- monoclinic GaIn<sub>3</sub>S<sub>3</sub>Se in Pm: PBE+D3(BJ) cell volume per atom 25.8 Å3/atom
- AlIn5PNAs3Sb in P1: r²SCAN cell volume per atom 25.4 Å3/atom
- hexagonal Cl<sub>3</sub>La: GGA-PBEsol cell volume per atom 25.8 Å3/atom
- NiSi2 in Fm-3m: GGA-PBEsol cell volume per atom 13.0 Å3/atom; vs expt.: volume = 13.17 Å³/atom (diffraction)
- orthorhombic NbTa in Cmmm: GGA-PBEsol cell volume per atom 17.6 Å3/atom
- WHfSe4 in P1: vdW-DF2 cell volume per atom 25.2 Å3/atom
- rhombohedral HfSe<sub>4</sub>Zr in R-3m: MACE-MPA-0 (machine-learned potential) cell volume per atom 22.0 Å3/atom
- orthorhombic HfN<sub>8</sub>Ti<sub>6</sub>Zr in Amm2: revPBE cell volume per atom 10.5 Å3/atom
- antifluorite ORb<sub>2</sub>: MACE-MPA-0 (machine-learned potential) cell volume per atom 26.5 Å3/atom; vs expt.: volume = 25.52 Å³/atom (diffraction)
- rhombohedral AlGaLu<sub>2</sub>O<sub>6</sub> in R3: GGA-PBE cell volume per atom 11.5 Å3/atom
- BC8 Si: GGA-PBE cell volume per atom 18.5 Å3/atom; vs expt.: volume = 18.26 Å³/atom (diffraction)
- monoclinic Al<sub>2</sub>In<sub>3</sub>N<sub>5</sub> in Cm: vdW-DF-C09 cell volume per atom 13.5 Å3/atom
- monoclinic Hf<sub>2</sub>O<sub>7</sub>Y<sub>2</sub> in C2/m: GGA-PBEsol cell volume per atom 15.9 Å3/atom
- tetragonal As<sub>2</sub>BaCr<sub>2</sub> in I4/mmm: MACE-MPA-0 (machine-learned potential) (remark: not the ground state; doubtful: it relaxed to a cell whose proportions differ from the given one's by over 8%) cell volume per atom 20.9 Å3/atom
- tetragonal NbSe<sub>8</sub>Ta in P422: GGA-PBEsol cell volume per atom 22.0 Å3/atom
- SiP2 in Pbam: PBE+D3(BJ) cell volume per atom 18.8 Å3/atom; vs expt.: SiP2 (Pa-3): volume = 15.36 Å³/atom (diffraction)
- ZnGeSn2O6 in R3: MACE-MPA-0 (machine-learned potential) cell volume per atom 12.6 Å3/atom
- rock-salt CeTe: GGA-PBEsol cell volume per atom 30.3 Å3/atom; vs expt.: volume = 31.95 Å³/atom (diffraction)
- WTi3C4 in R-3m: GGA-PBEsol cell volume per atom 10.0 Å3/atom
- C54-Si<sub>2</sub>Ti: GGA-PBE cell volume per atom 14.2 Å3/atom; vs expt.: volume = 14.14 Å³/atom (diffraction)
- Ga2Al4AsP2Sb3 in Pm: GGA-PBEsol cell volume per atom 24.8 Å3/atom
- rhombohedral Al<sub>3</sub>Cu<sub>4</sub> in R-3m: GGA-PBEsol cell volume per atom 13.2 Å3/atom
- InGaSe2 in P63mc: PBE+D3(BJ) cell volume per atom 26.9 Å3/atom
- corundum-type In<sub>2</sub>O<sub>3</sub> in R-3c: LDA cell volume per atom 12.6 Å3/atom; vs expt.: volume = 12.61 Å³/atom (diffraction)
- monoclinic IrNi<sub>2</sub>Si<sub>4</sub>Zr in Pm: PET-OMat-S (machine-learned potential) cell volume per atom 14.3 Å3/atom
- tetragonal HfO<sub>3</sub>Sr: GGA-PBE cell volume per atom 13.9 Å3/atom
- tetragonal B<sub>2</sub>Co<sub>2</sub>Y in I4/mmm: PET-OMat-S (machine-learned potential) cell volume per atom 11.9 Å3/atom; vs expt.: volume = 11.84 Å³/atom (diffraction)
- rhombohedral C<sub>2</sub>HfSi in R3m: PET-OMAD-S (machine-learned potential) cell volume per atom 13.1 Å3/atom
- rhombohedral GeN<sub>8</sub>Si<sub>3</sub>Sn<sub>2</sub> in R3m: GGA-PBEsol cell volume per atom 10.2 Å3/atom
- orthorhombic ClK<sub>2</sub>Na<sub>2</sub>P in Pmn2<sub>1</sub>: GGA-PBEsol cell volume per atom 28.2 Å3/atom
- rock-salt GeSe in Fm-3m: r2SCAN+rVV10 cell volume per atom 21.7 Å3/atom; vs expt.: GeSe (Pnma): volume = 22.91 Å³/atom (diffraction)
- AuCu2Sn3 in C2/m: SevenNet-l3i5 (machine-learned potential) cell volume per atom 20.8 Å3/atom